Simulation summary

| formula | space group | system | lab value | method | volume per atom [Å³/atom] |
|---|---|---|---|---|---|
| Sr2YRuO6 | R-3 | - | - | MACE-MPA-0 (machine-learned potential) | 14.2 |
| rhombohedral double perovskite TaBiBa2O6 | - | (0001) plane strained biaxially by -1% | - | PET-OMAD-S (machine-learned potential) | 15.4 |
| NbAs | I41md, no. 109 | - | volume 17.39 Å³/atom (diffraction) | LDA | 16.8 |
| ordered Sn0.375Si0.125Ge0.5 | P-43m, no. 215 | (001) plane strained biaxially by +1.2% | - | MACE-MPA-0 (machine-learned potential) | 27.1 |
| Pb2SiC2 | R3m | - | - | LDA | 17.7 |
| ordered PtGe0.25Si0.75 | Pm, no. 6 | (100) plane strained biaxially by -3.6% | - | LDA | 14.7 |
| ZrTaSiGe | Pmm2 | - | - | PET-OMat-S (machine-learned potential) | 17.6 |
| ZnAuSc2Ge2 | Pmm2, no. 25 | - | - | vdW-DF | 19.1 |
| calcite-type InBO3 | - | - | volume 10.36 Å³/atom (296 K, diffraction) | PET-OMAD-S (machine-learned potential) | 10.5 |
| Ag6AsPO8 | P23, no. 195 | - | - | PBEsol | 13.7 |
| CsRbPb2I6 | P4/mmm | - | - | PET-OMat-S+D3(BJ) (machine-learned potential) | 49.7 |
| FeTlCs2F6 | Fm-3m, no. 225 | - | - | PBE | 20.6 |
| ordered VMoSe1.5Te2.5 | P3m1, no. 156 | - | - | rev-vdW-DF2 | 23.2 |
| ZnSeO4 | Cmcm, no. 63 | - | - | PBE | 12.9 |
| Ba3GeO5 | I4/mcm, no. 140 | (001) plane strained biaxially by +0.5% | - | rigid-ion Morse (force field) | 17.7 |
| InGaSb2 | P3m1 | - | - | vdW-DF-cx | 32.6 |
| Sn2Ag3Au3 | Pmm2, no. 25 | uniaxial strain ∥ [010]: -0.8% | - | PBEsol | 18.8 |
| FeV3O7 | R-3 | - | - | PBE+U | 11.7 |
| B2 CoAl | Pm-3m, no. 221 | - | - | r2SCAN | 11.2 |
| ordered Sn0.5Ge0.5O2 | C2/m, no. 12 | - | - | r2SCAN | 20.3 |
| TiHf2O6 | Immm, no. 71 | - | - | PBE | 10.3 |
| Pd8CoFe2Mn | Pmm2, no. 25 | - | - | MACE-MPA-0 (machine-learned potential) | 14.6 |
| AlAgSSe | R3m, no. 160 | (0001) plane strained biaxially by -3% | - | PET-OMAD-S+D3(BJ) (machine-learned potential) | 21.6 |
| ordered Sn0.5Ge0.25Si0.25 | P-4m2, no. 115 | - | - | r2SCAN | 27.9 |